Formula  Symmetry  System  Functional  Remark  Result  experiment
ZrSn intermetallic  Cmcm  (101) slab  DFT (r2SCAN)  -  vacuum work function 4.2 eV  -
lanthanum nickel oxide (La4Ni3O9)  Cmc21  -  r2SCAN+U  -  total magnetic moment per atom 0.0 μB/atom  -
N2NiO6  P-1  -  r2SCAN+U+rVV10  the magnetic order is undecided  maximum local magnetic moment 1.70 μ_B; μ_0M_s 0.11 T; energy of the lowest non-ferromagnetic order relative to the ferromagnetic state 0.0 meV per magnetic atom  -
WMo2B2  Pmmn  -  DFT (r2SCAN)  -  E_form -0.4 eV atom⁻¹  -
Na3Sc8Zr3S16  R3m  -  DFT-PBEsol  -  total magnetic moment per atom 0.0 μB/atom  -
Li2Ba2Mg2Al2GeSiN8  C2  -  DD-r2SCANH with spin-orbit coupling  -  DD-r²SCANH direct–fundamental gap difference E_g,dir − E_g 0.13 eV  -
Bi6STe2  P-3m1  -  r2SCAN+rVV10  -  E_form -0.2 eV atom⁻¹  -
α-Fe2O5P  -  -  r2SCAN+U  -  maximum local magnetic moment 3.89 μ_B; μ_0M_s 0.00 T; energy of the lowest non-ferromagnetic order relative to the ferromagnetic state -81 meV per magnetic atom  ordered moment = 4.22 μB (for Fe, the larger of two iron sites, at 12.1 K)
N3O2Zr4  R-3m  (0001) slab, sites: 1  RPA, on RPBE's structures  relaxed again to a c axis 20% longer than its try's  hydrogen adsorption energy in the random phase approximation 0.78 eV  -
As11Ga23P12Sn2  P3m1  -  hybrid DFT (HSE06)  -  E_form -0.4 eV atom⁻¹  -
iron palladium boride (Fe2Pd6B)  Fm-3m  -  DFT (r2SCAN)  -  E_form -0.2 eV atom⁻¹  -
calcium scandium germanide (Ca2Sc3Ge4)  Pnma  -  DFT (r2SCAN)  -  shear modulus 42 GPa; E-modulus 105 GPa  -
Sc2Ru intermetallic  I4/mmm  -  DFT (r2SCAN)  -  average volume per atom 20 Å3/atom  -
NiTiF8  Imm2  (100) surface  r2SCAN+rVV10  the crystal distorts in a learned potential  E_vac − E_VBM (semilocal DFT) 10.76 eV; E_vac − E_CBM (semilocal DFT) 9.33 eV  -
lanthanum aluminum phosphide (La2AlP3)  Pnma  -  DFT (r2SCAN)  -  average volume per atom 24 Å3/atom  -
Al3CuO9Si2  Cm  -  rev-vdW-DF2  -  theoretical density 3.44 g/cm³; energy relative to competing phases 81 meV per atom  -